Computed values

LaY2Ni4Zn2 (#12)
functional: r²SCAN
closest atom–atom distance: 2.439 Å

AuCuIn(110) surface (#107), slab thickness = 9.6 Å
functional: r²SCAN
specific surface energy: 0.52 J/m2

DyHg (#221)
functional: LDA+U
mean density of states in a window of roughly ±0.2 eV centred on E_F: 4.519 states/eV per atom
⟨v_F⟩: 0.947 10⁵ m/s
near-E_F spin polarization: -84.15 %
maximum local spin moment: 4.626 μB

Au5Ag4Zn (#123)
functional: HSE
calculated band gap: 0.00 eV

Cd5HgSe6 (#157)
functional: vdW-DF2
ΔH_mix relative to CdSe (P63mc) and HgSe (P63mc): -1.656 meV/atom

L21 TaCo2Al, point defect Pd(Al), 1 in every 8 substituted
functional: r2SCAN+rVV10
mean density of states in a window of roughly ±0.4 eV centred on E_F: 0.392 states/eV per atom
near-E_F spin polarization: 44.46 %
total spin magnetic moment of the cell: 13.11 μB
maximum local spin moment: 1.074 μB

TiSn4S5Se5 (#8), ultrathin sheet, 1-layer
functional: rVV10
formation enthalpy: -0.45 eV atom⁻¹

RhNi2Zn3(101) surface (#123), slab thickness = 8.3 Å
functional: AM05
mean density of states in a window of roughly ±0.2 eV centred on E_F: 0.568 states/eV per atom

ordered Ta0.5Nb0.5W2(11-20) surface (#164), slab thickness = 6.8 Å
functional: HSE
remark: doubtful: it includes the strain energy of another functional's geometry
specific surface energy: 3.47 J/m2

K2InTiCl6 (#148)
functional: MACE-MPA-0 (machine-learned potential)
formation enthalpy: -1.71 eV atom⁻¹

natisite-type Na2TiGeO5, point defect Ga(Ge), 1 in every 4 substituted
functional: BEEF-vdW
total spin magnetic moment of the cell: 0.992 μB
maximum local spin moment: 0.094 μB

Pd4As(001) surface (#114), slab thickness = 5.7 Å
functional: r2SCAN+SOC
work function φ: 4.62 eV

Mn4Fe3RuNi4Ga4 (P-43m)
functional: HSE
remark: doubtful
formation enthalpy: -0.22 eV atom⁻¹

ordered Mg0.4Cd0.6Te (#44)
functional: TPSS
calculated band gap: 1.53 eV
experiment: Mg0.4Cd0.6Te (alloy, F-43m): band gap 2.35 eV (film, 5 K)

Cd2HgSSe2 (#119)
functional: Stillinger-Weber (force field)
remark: without LO-TO splitting
highest optical phonon frequency at Γ: 367 1/cm

ordered In0.125Ga0.875Te0.25Se0.75 (#1)
functional: r2SCAN+D3(BJ)
calculated largest energy gap near the Fermi level: 0.653 eV
calculated gap between the highest occupied and lowest unoccupied levels: 0.653 eV

CrCoIr2 (#123)
functional: r²SCAN
remark: doubtful
mean density of states in a window of roughly ±0.4 eV centred on E_F: 0.848 states/eV per atom
near-E_F spin polarization: -30.51 %
G_Hill: 140.8 GPa
Hill Young's modulus E_H: 343.6 GPa
maximum local spin moment: 2.752 μB
polycrystalline Poisson's ratio ν (Hill average): 0.220

Ca2Cu4ZnSi3 (#115), point defect Cu(Si)^{0} (4-fold site), 30-atom simulation cell, with respect to the elemental phases
functional: LDA
remark: doubtful: it includes the strain energy of another functional's geometry
formation energy E_f: 1.18 eV

Sc3PtZn3Si2(10-10) surface (#189), slab thickness = 16.9 Å
functional: GGA-PBEsol
mean density of states in a window of roughly ±0.2 eV centred on E_F: 0.408 states/eV per atom

NiPtBi2 (P-3m1), (11-20) surface, 6.4 Å film
functional: r²SCAN
remark: doubtful
mean density of states in a window of roughly ±0.2 eV centred on E_F: 0.612 states/eV per atom

UWB4 (#65), point defect Hf(U), 1 in every 4 substituted
functional: HSE
remark: doubtful
total spin magnetic moment of the cell: 5.142 μB

ordered Hf0.5Ti0.5V4Si3 (#5), point defect Vac(V)^{0}, 32-atom simulation cell, with respect to the elemental phases
functional: r2SCAN+D3(BJ)-ATM
remark: doubtful: it includes the strain energy of another functional's geometry
formation energy E_f: 2.99 eV

zinc-blende gallium antimonide, point defect Rh(Ga), 1 in every 16 substituted
functional: r2SCAN+D3(BJ)
remark: doubtful
total spin magnetic moment of the cell: 2 μB
maximum local spin moment: 0.724 μB

Ti2TeSe6 (#12), ultrathin sheet, 3-layer
functional: HSE12
calculated E_g (direct): 0.838 eV

PdCuSn2 (#164)
functional: GGA-PBEsol
formation enthalpy: -0.31 eV atom⁻¹

FePd6Zn5(100) surface (#12), slab thickness = 19.6 Å
functional: GGA-PBEsol
specific surface energy: 1.45 J/m2

Sc4Au2CuGa (R-3m), (11-20) surface, 7.0 Å film
functional: HSE
work function φ: 3.80 eV

W9Tl2Si16 (#1), widely separated impurity pair
functional: HSE
calculated gap between the highest occupied and lowest unoccupied levels: 0.000 eV

RbAu2PSe4 (I222), (010) surface, 12.0 Å film
functional: HISS
remark: doubtful: it includes the strain energy of another functional's geometry
specific surface energy: 0.08 J/m2

TiMoReS6 (#8)
functional: rVV10
average volume per atom: 18.5 Å3/atom

LaPd7 (Fm-3m), Ce substituting for La, 1 in 4
functional: HSE
mean density of states in a window of roughly ±0.4 eV centred on E_F: 0.653 states/eV per atom

WMo2CrN4 (P-6m2), O substituting for N (next to 3 Mo and 3 W), 1 in 16
functional: r²SCAN
lattice parameter a: 2.806 Å
c-axis length: 11.27 Å
average nearest-neighbor distance at the 6-coordinate dopant site: 2.238 Å
relative variation of the volume per atom: 0.538 %